{"compound": "half-Heusler TiNiGe", "space_group": "F-43m, cubic", "system": "uniaxial [111] strain of +2.4%", "method": "PBEsol", "volume [Å³/atom]": 14.8}
{"compound": "HgCoC4N4Se4", "space_group": "I-4, tetragonal", "method": "HSE06", "volume [Å³/atom]": 24.7, "measured": "volume 21.00 Å³/atom (213 K, diffraction)"}
{"compound": "Mn2Ga3", "space_group": "P-3m1", "system": "-1.2% biaxial strain in the (0001) plane", "method": "LDA", "volume [Å³/atom]": 13.6}
{"compound": "kotulskite (PdTe)", "space_group": "P63/mmc, hexagonal", "method": "HSE06", "volume [Å³/atom]": 21.3, "measured": "volume 21.17 Å³/atom (diffraction)"}
{"compound": "Al4ZrTi2O12", "space_group": "R-3, rhombohedral", "system": "uniaxial [11-20] strain of +3%", "method": "r2SCAN", "volume [Å³/atom]": 9.9}
{"compound": "GaBNSb", "space_group": "P3m1, trigonal", "system": "pressurized to 1.5 GPa", "method": "rev-vdW-DF2", "volume [Å³/atom]": 15.3}
{"compound": "Mg5Y", "space_group": "P6/mmm, hexagonal", "method": "BEEF-vdW", "volume [Å³/atom]": 25.1}
{"compound": "CaFePtSi2", "space_group": "I-4m2, tetragonal", "method": "r2SCAN", "volume [Å³/atom]": 16.2}
{"compound": "Sn2PtS3Se3", "space_group": "P3m1, trigonal", "system": "pressurized to 4.5 GPa", "method": "r2SCAN+D3(BJ)", "volume [Å³/atom]": 20.8}
{"compound": "VMn3Se6", "space_group": "R-3, rhombohedral", "system": "biaxial ε_∥ = -1.6%, (0001) plane", "method": "r2SCAN", "volume [Å³/atom]": 20.6}
{"compound": "ScInTe2", "space_group": "P-3m1", "method": "WC", "volume [Å³/atom]": 30.2}
{"compound": "MgCd2Zn3S6", "space_group": "P3m1, trigonal", "system": "7% unlike-species pairs, P3m1 ordering", "method": "r2SCAN", "volume [Å³/atom]": 21.9}